DFT results

Formula  Symmetry  Case  Method  Remark  Result  experiment
AgCu3Ga4Se8  #1  -  DD-r2SCANH with spin-orbit coupling  -  theoretical band gap 1.3 eV  -
Al4CuInS8  #216  -  TASK  -  theoretical excess of the least direct gap over the band gap in TASK 0.00 eV  -
CuPrSe3Sr  #62  -  HSE06 hybrid DFT  4f levels left out  theoretical least direct gap 1.82 eV  -
Cu6In6Na  #71  -  r2SCAN meta-GGA  -  formation energy -0.1 eV per atom  -
Cu2S5Sr2Zr  #12  -  HSE06 hybrid DFT  -  theoretical band gap 0.9 eV  -
Al2NTa3  #213  (221)-oriented surface  r2SCAN meta-GGA  -  adsorption energy of whole H2O in r2SCAN -1.31 eV  -
AsGa4P3  #215  -  r2SCAN meta-GGA  -  binding energy of a hydrogen-like donor 32.7 meV; orbital radius of a hydrogen-like donor 18.6 Å; static permittivity that screens a point charge 11.8  -
AlErPd  #62  -  r2SCAN meta-GGA  -  density 8.65 g/cm³; energy above competing phases -50 meV/atom; states at Fermi level 0.40 per eV per atom  -
AgInMg2Se4  #8  -  r2SCAN meta-GGA  -  magnetic moment 0.0 μB per atom  -
InMgPt  #62  -  r2SCAN+rVV10  -  magnetic moment 0.0 μB per atom  -
In2Mn5Si  #139  -  r2SCAN meta-GGA  the magnetic order is undecided  largest atomic moment 3.69 μB; magnetisation 0.28 T; size of the spin polarisation at Fermi level 3 %; lead of parallel spins over the best other order -150 meV per magnetic atom  -
Mn7Ru3  P21  -  r2SCAN meta-GGA  -  bulk modulus 126 GPa  -
C3Ti5V  #12  -  r2SCAN meta-GGA  the magnetic order is undecided  magnetic moment 0.0 μB per atom  -
Bi2Er3Ho3Mn  #189  (10-10)-oriented surface  r2SCAN meta-GGA  -  surface energy 0.9 J/m²  -
BaCrN2  #64  -  r2SCAN meta-GGA  -  shear modulus 26 GPa; Young's modulus 71 GPa  -
Se2TeZn3  #9  P at an interstitial site (P_i)  the study of a defect (r2SCAN+rVV10, against HSE06's band edges, with one trapped carrier's self-interaction removed)  -  defect's formation energy in mid-gap, under the growth that favours it 2.94 eV; interstitial's formation energy in mid-gap, from its element 2.94 eV  -
C3Hf2Nb2  #166  (0001)-oriented surface, sites: 2  RPA, on RPBE's structures  -  adsorption energy of CO in the RPA -2.28 eV  -
MoN2  P-6m2  interstitial Ne  r2SCAN meta-GGA  -  binding energy of one added Ne atom -7.31 eV; volume that one added Ne atom takes up 9.3 Å³; change of the cell's net moment with one Ne atom added 0.00 μB  -
Mg4NSn2  #141  -  r2SCAN meta-GGA  -  volume 19 Å³ per atom  -
SrRh2Si9  C2/c  -  r2SCAN meta-GGA  -  density 4.42 g/cm³; cohesive energy 4.92 eV/atom  -
Ta8Mo  I4/mmm  -  r2SCAN meta-GGA  -  bulk modulus 210 GPa  -
Ag2S2SeSi  #44  (011)-oriented surface  r2SCAN+rVV10  perhaps lowered by a distortion  surface energy 0.5 J/m²  -
Ca3GeO  #62  -  DD-RSH-CAM with spin-orbit coupling  -  theoretical band gap 0.6 eV  Ca3GeO (Imma): band gap = 0.8 eV (powder, diffuse reflectance)
Cr7Nb6  #166  (01-15)-oriented surface  r2SCAN meta-GGA  -  surface energy 2.5 J/m²  -
BiTe3Zr4  #187  (20-23)-oriented surface  r2SCAN+D4  -  surface energy 0.9 J/m²  -
Na2O3Re  #11  -  r2SCAN+rVV10  -  largest atomic moment 0.83 μB; magnetisation 0.00 T; lead of parallel spins over the best other order -125 meV per magnetic atom  -
Y4SiC2  Cmcm  (023) surface  r2SCAN+rVV10  -  work function 3.3 eV  -
AsBiCoO5  #2  neutral O vacancy (VO)  r2SCAN+U  -  change of the net moment by a vacancy 0.00 μB  -
BaF8Sc2  #12  -  HSE06 hybrid DFT  -  theoretical least direct gap 8.06 eV  -
C15 LaMg2  Fd-3m  -  r2SCAN meta-GGA  -  theoretical band gap 0.0 eV  band gap = 0 eV (C15, a metal, no gap)
Ca15Ge16O48Pb  #8  -  r2SCANh  -  theoretical band gap 2.8 eV  -
CuRuO4  Cmmm  -  r2SCAN meta-GGA  -  magnetic moment 0.0 μB per atom  -